{"compound": "GdScO3", "space_group": "Imma", "method": "DFT (r2SCAN)", "ratio of bulk to shear moduli (K/G)": 2.15, "speed of longitudinal sound waves [km s⁻¹]": 6.42, "transverse acoustic velocity [km s⁻¹]": 3.44, "average speed of sound [km s⁻¹]": 3.84, "T_Debye [K]": 490, "glass limit of κ_lat [W/(m K)]": 1.4, "observed": "GdScO3 (Pnma): longitudinal speed of sound = 6.57 km/s (averaged as for a polycrystal, from the elastic constants), transverse speed of sound = 3.554 km/s"}
{"compound": "Cu3Mn2F12·12H2O", "space_group": "P-1", "method": "r2SCAN+U shifted to the HSE06 gap", "zero-frequency electronic refractive index": 1.50, "optical dielectric constant": 2.26, "index of refraction at 589 nm": 1.52, "long-wavelength birefringence": 0.068, "refractive-index anisotropy at 589 nm": 0.081, "Abbe number": 40}